[DFT-PBE] LuSi2NbO8 (I-4m2), under biaxial strain of +2.4% in the (100) plane: atomic volume = 11.5 Å3/atom
[DFT-PBEsol] ZrW3Si4 (Pmm2) (remark: doubtful): atomic volume = 15.3 Å3/atom
[DFT-r2SCAN] Cu4In3Sn (Pmm2), +2.4% uniaxial strain along [001]: atomic volume = 17.8 Å3/atom
[LAK] PbSnTe2 (R-3m): atomic volume = 36.2 Å3/atom
[DFT-PBEsol] Sr2TiMnO6 (P4/mmm), at 4 GPa (remark: not the ground state): atomic volume = 11.1 Å3/atom
[DFT-PBEsol] WRuS4 (P21/c), at 5 GPa: atomic volume = 15.3 Å3/atom
[PET-MAD-S 1.6 (machine-learned potential)] ordered In0.25Al0.75N (Pm): atomic volume = 11.6 Å3/atom
[PET-OMAD-S (machine-learned potential)] PbCdS2 (R-3m): atomic volume = 22.5 Å3/atom
[DFT-PBEsol] PbSrSn2O6 (P-6m2), at 3 GPa: atomic volume = 14.5 Å3/atom
[vdW-DF-cx] HfSeTe (P2/m), -2.4% uniaxial strain along [100]: atomic volume = 26.5 Å3/atom
[DFT-PBEsol] MgNi2P (Pnma), +0.5% uniaxial strain along [001]: atomic volume = 12.5 Å3/atom
[PBE+D3(BJ)] Al2NP (P-6m2): atomic volume = 19.2 Å3/atom
[AM05] cassiterite (SnO2), under biaxial strain of +2% in the (110) plane: atomic volume = 12.6 Å3/atom; vs measured: unstrained SnO2 (P42/mnm): volume 11.91 Å³/atom (diffraction)
[MACE-MPA-0 (machine-learned potential)] cubic BaTiO3, +1% strain applied along the [001] axis: atomic volume = 13.2 Å3/atom; vs measured: unstrained BaTiO3 (Pm-3m): volume 12.89 Å³/atom (diffraction)
[PET-OMAD-S+D3(BJ) (machine-learned potential)] Mg3PAs (Cmme), +2.4% strain applied along the [001] axis: atomic volume = 21.8 Å3/atom
[PET-MAD-S 1.6 (machine-learned potential)] Ta2NbCrN4 (P3m1), +1.2% biaxial strain in the (0001) plane: atomic volume = 12.3 Å3/atom
[DFT-PBE] K2PtH4 (I4/mmm): atomic volume = 18.9 Å3/atom
[DFT-PBEsol] InAlSb2 (P3m1): atomic volume = 31.7 Å3/atom
[DFT-PBEsol] TaNb2VO10 (Pm), at 4 GPa: atomic volume = 13.1 Å3/atom
[SevenNet-l3i5 (machine-learned potential)] ordered LiGa0.5Al0.5O2 (C2/m), under biaxial strain of -1% in the (001) plane: atomic volume = 8.7 Å3/atom
[DFT-PBEsol] MoW2N3 (I4/mmm): atomic volume = 10.2 Å3/atom
[rev-vdW-DF2] PbTiO3 (Pm-3m), at 5 GPa: atomic volume = 11.9 Å3/atom; vs measured: PbTiO3 (P4mm) at ambient pressure: volume 12.68 Å³/atom (298 K, diffraction)
[PW91] Ag2InVO5 (P4mm): atomic volume = 13.8 Å3/atom
[DFT-PBEsol] ZrSi7C8 (Pm): atomic volume = 11.0 Å3/atom
[revPBE] ordered Hf0.5Ti0.5N (P4/mmm), under biaxial strain of +1% in the (001) plane: atomic volume = 11.2 Å3/atom
[PET-MAD-S 1.6 (machine-learned potential)] ordered Ba0.5Ca0.5ZrO3 (P4/mmm), at 2.5 GPa: atomic volume = 14.1 Å3/atom
[DFT-r2SCAN] CaCuP (P63/mmc), -0.5% biaxial strain in the (0001) plane: atomic volume = 18.3 Å3/atom
[PET-OMat-S (machine-learned potential)] Ge: atomic volume = 24.0 Å3/atom; vs measured: volume 22.63 Å³/atom (diffraction)
[revPBE] PtNi2Sn (Fm-3m): atomic volume = 14.7 Å3/atom
[DFT-PBE] Sc2AlN3 (P-3m1): atomic volume = 10.5 Å3/atom
[DFT-PBEsol] CoZnO2 (Cm): atomic volume = 11.4 Å3/atom
[DFT-PBEsol] HfV4N5 (I4/m): atomic volume = 9.2 Å3/atom